formula; symmetry; case; method; remark; V/N [Å^3/atom]; experimental value
silver tantalum niobium oxide Ag2TaNbO6; #146; (0001) in-plane biaxial strain of +3%; PBE; -; 13.0; -
nickel germanide Ni5Ge3; #15; 5 GPa; PET-OMAD-S (machine-learned potential); -; 11.6; -
pyrochlore indium germanate; -; 1.5 GPa; PET-MAD-S 1.6 (machine-learned potential); -; 10.4; In2Ge2O7 (C2/m) at ambient pressure: volume = 12.54 Å³/atom (diffraction)
barium lanthanum nickel oxide Ba3LaNiO6; #167; -; PBE+U; -; 17.0; -
Ac3Ge; P63/mmc; -; PET-OMat-S (machine-learned potential); -; 35.1; -
Y2HgP2Br2; #160; -; PET-OMat-S (machine-learned potential); -; 30.3; -
η2-AlCu; C2/m; started as P-1; EAM (force field); doubtful: it relaxed to a cell whose proportions differ from the given one's by over 8%; 13.4; volume = 14.03 Å³/atom (diffraction)
barium rhenium oxide BaReO3; #221; -; PBE; -; 13.3; -
indium gallium aluminum nitride InGa3Al2N6; #8; -1% uniaxial strain parallel to [010]; PBEsol; -; 11.6; -
SiGe7; #8; 4 GPa; PBE; -; 22.2; -
MgBrI; #156; -1.6% uniaxial strain parallel to [11-20]; PBE+D3(BJ); -; 29.6; -
BAs; Fm-3m; -; WC; -; 12.1; BAs (F-43m): volume = 13.63 Å³/atom (diffraction)
HgSbSe2; #156; -; SevenNet-0 (machine-learned potential); -; 32.9; -
MgCdSnGeO6; #146; +2% uniaxial strain parallel to [1-100]; PBEsol; -; 11.1; -
SrCd2As2; P-3m1; +1.2% biaxial strain in the (0001) plane; PBEsol; -; 25.5; -
PbZnSSe; #156; -; PBE; -; 29.1; -